DFT results

[PBEsol] Ge₃Sn (P2₁/m), (001) biaxial strain, ε = +1.6%: theoretical band gap = 0.00 eV
[MACE-MPA-0 (machine-learned potential)] CdMgO₄Zn₂ (Pm), +1% strain applied along the [001] axis: average volume per atom = 13.4 A^3/atom
[PBE] PbFCl-type ILaO (remark: without LO-TO splitting): top zone-centre optical mode = 459 1/cm
[PBEsol] BaCaHf₂O₆ (Imm2): E_f = -3.46 eV per atom
[PET-OMat-S (machine-learned potential)] GeSi₂ (Imma), at 3 GPa (remark: without LO-TO splitting): top zone-centre optical mode = 508 1/cm
[PET-OMat-S (machine-learned potential)] AsNb₃P₂ (Imm2), +1% strain applied along the [100] axis: energy relative to the unstrained structure = 0.969 meV atom⁻¹, axial stress under uniaxial loading (tensile positive) = 1.885 GPa
[PBE] gamma-AlTi (P4/mmm): mass density = 3.833 g/cm3, mean NN distance = 2.821 Å, lattice parameter a = 2.821 Å, unit cell dimension c = 4.076 Å, minimum pair distance r_min around Al sites = 2.821 Å; vs measured: AlTi (tetragonal P4/mmm): a = 2.831, c = 4.067 Å (phase in multiphase Ta-doped Ti-Al alloy, XRD Rietveld refinement); AlTi (γ, P4/mmm): density = 3.7 g/cm³
[PBEsol] Ga₂InN₅Sc₂ (Immm), fixed Sc₂InAl₂N₅ cell: electron effective mass m* = 0.52 m_e
[r2SCAN] HfZrS4, sheet, +3% biaxial strain in its plane: mean NN distance = 2.572 Å, z_max − z_min of the atomic positions = 2.784 Å, d_min(Hf–first shell) = 2.562 Å, maximum first-shell Hf–neighbour separation r_max = 2.572 Å
[WC] GeP₄Si₂ (P2₁/m): theoretical band gap = 0.00 eV
[r2SCAN] Pt3NiGeSi3 (Pm): average volume per atom = 14.7 A^3/atom
[PBEsol] Ag₂Br₂INa (P3m1): bulk modulus = 34 GPa
[r2SCAN+SOC] WMoTe4, sheet: E_vac − E_CBM = 3.83 eV
[LDA] Ir₄PtRuSi₆ (I4̄2m): E_f = -0.34 eV per atom
[PET-OMat-S (machine-learned potential)] InGaSb2 (Pmn21): average volume per atom = 33.1 A^3/atom
[PBE+D3(BJ)] S₃Se₅Ta₄ (Pm), biaxially strained by +1% in the (001) plane, cell otherwise fixed: mean NN distance = 2.523 Å, d_min(S–first shell) = 2.459 Å, maximum first-shell S–neighbour separation r_max = 2.490 Å
[r2SCAN+D3(BJ)] S₂TeZn₃ (I4̄m2) (remark: without LO-TO splitting): top zone-centre optical mode = 312 1/cm
[PBEsol] CoPtSi4 (P4/mmm): lowest optical-branch frequency at the BZ center (negative for an imaginary mode) = 133.6 1/cm
[PBE] Au₂GeK₂Se₄ (Fddd): mass density = 5.334 g/cm3, mean NN distance = 2.659 Å, lattice parameter a = 6.512 Å, cell parameter along the b axis = 13.98 Å, unit cell dimension c = 23.54 Å, mean distance between the gold site and the 2 closest atoms = 2.455 Å
[PBE+D4] Al₃AsP₂ (I4̄m2): E_f = -0.55 eV per atom
[EAM (force field)] TiMoAl4 (Amm2) (remark: doubtful: it relaxed to a cell whose proportions differ from the given one's by over 8%): Voigt–Reuss–Hill shear modulus = 18.73 GPa, Young's modulus (Voigt–Reuss–Hill average) = 50.07 GPa
[r2SCAN] Al₅AsP₄ (I4̄): elastic-constant Debye temperature T_D = 523.3 K
[LDA] MnO₄Ti (Cmmm), (100) biaxial strain, ε = +2.4%: maximum site-projected spin moment = 2.511 μB, energy relative to the unstrained structure = 19.49 meV atom⁻¹, average of the two in-plane principal stresses (tension taken as positive) = 13.48 GPa
[PBE] LaYSc2O6 (Pm): electron effective mass m* = 1.14 m_e
[PBEsol] zinc-blende BP (F-43m), -4.5% uniaxial strain along [111]: theoretical minimum direct band gap = 2.838 eV; vs measured: BP (F-43m): smallest direct gap = 4.25 eV (film, photo- and electroreflectance)
[PET-OMAD-S (machine-learned potential)] Be₇HgSe₆Te₂ (Amm2): bulk modulus = 67 GPa
[LDA] rock-salt CZr (Fm3̄m), +1.5% strain applied along the [001] axis (remark: without LO-TO splitting): top zone-centre optical mode = 460 1/cm; vs measured: unstrained CZr (Fm-3m): zone-centre TO phonon = 13 THz (zone-centre optical mode, TO and LO not distinguished)
[LDA] RhS₄Sb, freestanding sheet: VBM depth below vacuum = 5.91 eV
[HSE06@PBE] AlGaInP₃ (Cm), -3% strain applied along the [010] axis: theoretical band gap = 2.01 eV
[PBE] O₆Pb₂SnTi (Pmm2), (010) biaxial strain, ε = +1.5%: lattice parameter a = 4.095 Å, cell parameter along the b axis = 7.919 Å, unit cell dimension c = 4.342 Å, mass density = 7.986 g/cm3, mean NN distance = 2.065 Å, d_min(O–first shell) = 1.751 Å
[MACE-MPA-0 (machine-learned potential)] Co3NiCu3Zn (P-6m2): Voigt–Reuss–Hill shear modulus = 60.12 GPa, Young's modulus (Voigt–Reuss–Hill average) = 160.4 GPa, elastic stiffness constant C11 = 258.8 GPa, elastic stiffness constant C12 = 140.0 GPa, elastic stiffness constant C13 = 89.21 GPa, elastic stiffness constant C33 = 294.2 GPa
[SevenNet-l3i5 (machine-learned potential)] Ge3SSeTe (P3m1) (remark: doubtful: it relaxed to a cell whose proportions differ from the given one's by over 8%): lowest optical-branch frequency at the BZ center (negative for an imaginary mode) = 33.12 1/cm